Computed values

1. stannite Cu$_{2}$CdSiTe$_{4}$ (#121): PBEsol (remark: without LO-TO splitting) top zone-centre optical mode 350 cm-1
2. MoSiC$_{2}$ (#115): PBEsol N(E) within ~0.2 eV of E$_{F}$ 0.669 states/eV per atom, mean Fermi velocity ⟨v$_{F}$⟩ 3.931 10⁵ m/s, isotropic shear modulus μ (Hill approximation) 65.87 GPa, Young's modulus E in the Hill approximation 179.5 GPa, c$_{11}$ 337.7 GPa, c$_{12}$ 113.7 GPa
3. fcc platinum, shear strain of +2.4% between the [110] and [001] directions: BLYP N(E) within ~0.2 eV of E$_{F}$ 2.044 states/eV per atom, mean Fermi velocity ⟨v$_{F}$⟩ 3.664 10⁵ m/s, free-carrier plasma energy averaged over all directions 7.880 eV, bulk resistivity × MFP, directional mean 3.938 10⁻¹⁶ Ω m², E$_{strain}$ 0.920 meV per atom, stress in shear 1.055 GPa; vs expt.: unstrained Pt (fcc, Fm-3m): plasma energy = 5.15 eV (optical)
4. TiHfCP (#156): r²SCAN basal-plane ρλ 12.16 10⁻¹⁶ Ω m², out-of-plane (c-axis) ρλ product 19.48 10⁻¹⁶ Ω m²
5. Sr$_{2}$ZnN$_{2}$ (#139), under an applied pressure of 10 GPa: PBEsol dilatation ΔV/V -10.37 %
6. Nb$_{3}$VFe$_{4}$Sb$_{4}$ (#215): PBEsol computed E$_{g}$ 0.31 eV
7. BeCd$_{3}$Te$_{4}$ (#215): PBEsol v$_{t}$ (polycrystal) 1.755 km/s, θ$_{D}$ from the mean sound velocity 186.9 K
8. L12 ScPd$_{3}$: PBEsol volumetric mass density 9.866 g/cm³, nearest-neighbor distance averaged over all atoms 2.788 Å, a 3.943 Å, average distance from the Pd site to its 12 nearest neighbors 2.788 Å; vs expt.: a = 3.958 Å (diffraction)
9. O3-NaScO$_{2}$ (#166), +2% equibiaxial strain in (0001), other strain components zero: PBEsol E$_{strain}$ 9.198 meV per atom, average in-plane normal stress (+ tensile, − compressive) 6.407 GPa
10. alpha-elemental tin, uniaxial [110] strain of -1.6%: r²SCAN atomic volume 35.1 Å^3/atom; vs expt.: unstrained Sn (Fd-3m): volume = 34.19 Å³/atom (diffraction)
11. AlB2-type lutetium diboride: r²SCAN basal-plane ρλ 10.29 10⁻¹⁶ Ω m², out-of-plane (c-axis) ρλ product 12.32 10⁻¹⁶ Ω m²
12. KSn (#63): PBE atomic volume 42.2 Å^3/atom; vs expt.: KSn (I41/acd): volume = 37.93 Å³/atom (295 K, diffraction)
13. NbRuRhGa (#99): PBE N(E) within ~0.2 eV of E$_{F}$ 0.709 states/eV per atom, mean Fermi velocity ⟨v$_{F}$⟩ 3.727 10⁵ m/s
14. cubic Laves phase LaMg$_{2}$: PET-MAD-S 1.6 (machine-learned potential) longitudinal sound velocity v$_{l}$ (polycrystalline) 3.958 km/s, v$_{t}$ (polycrystal) 2.287 km/s, θ$_{D}$ from the mean sound velocity 248.9 K
15. fluorite-type SiO2 (Fm-3m): LDA computed direct band gap 1.844 eV; vs expt.: SiO2 (P42/mnm): optical gap = 8.75 eV (single crystal, 290 K, optical absorption threshold)
16. 2H-AgCoO2 (P63/mmc): PBEsol (remark: doubtful) computed E$_{g}$ 0.26 eV